Crystal, Symmetry, System, measured, Functional, Remark, Result
NiPt2, "Fm-3m, #225", -, -, DFT-PBEsol, without LO-TO splitting, top optical phonon 277 cm⁻¹
BeCdNCl, "P3m1, #156", external pressure of 5 GPa, -, DFT-HSE06, -, calculated band gap 1.6 eV
Pb8C7Ge, P3m1, at 2 GPa, -, rev-vdW-DF2, -, change in volume -2.538 %
MgSiPAs, R3m, -, -, rev-vdW-DF2, -, density of states within about 0.2 eV of the Fermi level 0.350 states/eV per atom; mean Fermi velocity 3.150 10⁵ m/s
pyrite-type PdS2, -, -, -, DFT (LDA), -, Poisson's ratio (Hill average) 0.406; longitudinal speed of sound in a polycrystal 5.280 km/s; transverse speed of sound in a polycrystal 2.101 km/s; elastic Debye temperature 279.3 K
BaCu2Se2, I4/mmm, -, "BaCu2Se2 (Pnma): optical gap 1.8 eV (roughly, at room temperature, by optical transmission and diffuse reflectance, on a polycrystal)", DFT-HSE06, -, calculated smallest direct gap 1.114 eV
Pd3Cu3Sn2, R-3m, at 8 GPa, -, DFT-r2SCAN, -, density of states within about 0.2 eV of the Fermi level 0.271 states/eV per atom
CoPt2NiAl4, Amm2, +1.5% biaxial strain in the (001) plane, -, DFT-PBEsol, -, volume 13 Å³ per atom